Simulation summary

an Al4AsSb3(11-20) slab (P3m1, #156) (film 8.5 angstroms in thickness) was studied in PBEsol, where its ionisation energy equals 5.1 eV.
A neutral Sc vacancy (site 2 of 5) in Sc7AlN8 (P2/m) (32-atom cell) was studied in r²SCAN, where its average outward displacement of the defect's nearest neighbors equals 0.118 Å and its max. displacement of host atoms equals 0.119 Å.
BiSbSSe2 (Pm, #6) was studied in r²SCAN+D3(BJ), where its V/N equals 27 A^3/atom.
Within PBEsol, Sc on the Ti site in Al2Cu2Pd2TiZr (P-4m2, #115) (1 in every 4 substituted) is found to have a substitution energy of -0.5 eV.
Within LDA, Ni8Si7Ge (R3, #146) is found to have a density of states within about 0.4 eV of the Fermi energy of 0.369 states/eV per atom.
Within r²SCAN, a (100) slab of Sn2Al2Ba3 (t ≈ 11 Å, outermost Al atoms replaced with Ga) is found to have an electron work function of 3.1 eV.
Within r²SCAN, Bi substituting for As (3-fold site) in Cd2GeAs4 (Pnma) (1 in 16) is found to have a lattice parameter along the a axis of 7.309 Å, a lattice parameter b of 7.552 Å, a c-axis lattice parameter of 12.78 Å, an average distance from the dopant site to its 3 nearest neighbors of 2.701 Å and a volume change per atom of 1.560 %.
Neutral N in an interstitial position in Au5PdCa8 (I-4, #82) (28-atom supercell, referenced to the pure elements) was studied in PBEsol, where its E_f equals -0.8 eV.
Within B1WC, Mo substituting for Si in β-Y2Si2O7 (C2/m) (1 in 6) (remark: doubtful) is found to have a computed largest energy gap near the Fermi level of 2.978 eV.
A sheet of VP2S6 (R3) (1 layer) was studied in r²SCAN+rVV10, where its computed Eg equals 0.0 eV.
iron monoboride (Cmcm, #63) was studied in HSE06, where its density of states within about 0.2 eV of the Fermi energy equals 0.264 states/eV per atom, its spin polarisation in the vicinity of the Fermi level equals -35.80 % and its highest spin magnetic moment among all atomic sites equals 2.379 Bohr magnetons. When FeB (Pnma) is measured, the ordered moment is 1.1 μB (for Fe, 4 K, magnetisation).
a GaCu2Zr(10-10) slab (P6_3/mmc, #194) (film 10.8 angstroms in thickness) was studied in r²SCAN, where its computed Eg equals 0.0 eV.
K2CsHSe2O8 (Cm, #8) was studied in HSE06 (remark: doubtful: the cells may differ in a second way, such as a distortion that only some of them made, so their differences needn't come from the stated change), where its computed Eg equals 5.8 eV.
Within PBEsol, Se on the Br site (next to 5 Cs and 1 Rb) in RbCs3Br4 (Cmmm, #65) (1 in every 16 substituted) is found to have a computed largest energy gap near the Fermi level of 3.038 eV and a computed energy of the lowest unoccupied state relative to the highest occupied state of 0.166 eV.
Within mBEEF, Al2Cu4Y (I4/mmm, #139) is found to have a R(589 nm) of 53.78 %, a n at 589 nm of 2.966, an imaginary refractive index (589 nm) of 3.153, a n at 193 nm of 1.085 and an imaginary refractive index (193 nm) of 1.971.
Ga on the Mn site (8-fold site) in Mn2La3Sb3O14 (R-3m, #166) (1 in every 4 substituted) was studied in PBEsol (remark: doubtful: the moment doesn't fit the electron count, so bands are partly filled on this k-mesh), where its total spin moment per cell equals 14.29 Bohr magnetons and its highest spin magnetic moment among all atomic sites equals 4.225 Bohr magnetons.
Within HSE06, NaCu3ZrTeSeS2 (Cm) is found to have a compression modulus of 35 GPa.
AlPd4Ag2 (P1, #1) was studied in EAM (force field), where its Voigt–Reuss–Hill shear modulus equals 39.15 GPa, its Young's modulus (Voigt–Reuss–Hill average) equals 107.9 GPa, its highest phonon frequency at q = 0 for the cell used in the calculation equals 265.4 cm⁻¹, its E_mix (ref. Ag6Al and Pd6Al, both R-3) equals 41.42 meV per atom, its Poisson's ratio (Voigt–Reuss–Hill average) equals 0.378 and its longitudinal wave velocity of the polycrystalline aggregate equals 4.426 km s⁻¹.
Sr8BaAs6 (R-3, #148) was studied in PBEsol+D3(BJ), where its computed largest energy gap near the Fermi level equals 0.872 eV and its computed energy of the lowest unoccupied state relative to the highest occupied state equals 0.872 eV.
Ga substituting for Sb in HgSbAs (P3m1) (1 in 9) was studied in optB86b-vdW (remark: doubtful), where its density of states within about 0.4 eV of the Fermi energy equals 0.286 states/eV per atom.
Within HSE06, SnSrBa2Te4 (Amm2, #38) is found to have a V/N of 40 A^3/atom.
A freestanding sheet of ReMoS3Se (Cm, #8) (1-layer) was studied in optPBE-vdW (remark: doubtful), where its electron work function equals 4.4 eV.
Within PBEsol, the (001) surface of AuAl (P4/nmm) (5.3 Å film) (remark: doubtful) is found to have a density of states within about 0.2 eV of the Fermi energy of 0.308 states/eV per atom.
Ga2Al2NP3 (P3m1) was studied in BLYP, where its computed energy of the lowest unoccupied state relative to the highest occupied state equals 0.133 eV.
Within PBEsol, a neutral Co-on-Ti antisite defect in Co4Ir2TaTi (Pmm2, #25) (32-atom supercell) is found to have an average outward displacement of the defect's nearest neighbors of -0.041 Å and a max. displacement of host atoms of 0.052 Å.
A (001) slab of manganese dioxide (t ≈ 10 Å, outermost O atoms replaced with Se) was studied in HSE06, where its net magnetic moment μ equals 1.1 μ_B/atom.
an InCoTi2(110) slab (C2/m, #12) (film 9.0 angstroms in thickness) was studied in BEEF-vdW, where its density of states within about 0.2 eV of the Fermi energy equals 0.944 states/eV per atom.
Within PBEsol, an AlCuZr(10-10) slab (P-62m, #189) (film 17.0 angstroms in thickness) is found to have a density of states within about 0.2 eV of the Fermi energy of 0.712 states/eV per atom.
GaMg2PN4 (Pmn2_1, #31) was studied in r²SCAN, where its formation enthalpy equals -1.0 eV/atom.
Fe on the W site in tungsten diarsenide (C2/m, #12) (1 in every 12 substituted) was studied in PBEsol+DMFT, where its largest long-lived d-shell local moment in the paramagnetic state equals 0.463 Bohr magnetons and its max. instantaneous d moment equals 1.776 Bohr magnetons.
a NiCo2PdGe2(11-20) slab (P3m1, #156) (film 6.0 angstroms in thickness) was studied in PBEsol, where its net magnetic moment μ equals 0.3 μ_B/atom.
Within PBEsol, a WV3(001) slab (Cmcm, #63) (film 4.3 angstroms in thickness) is found to have a surface energy γ of 3.0 J m-2.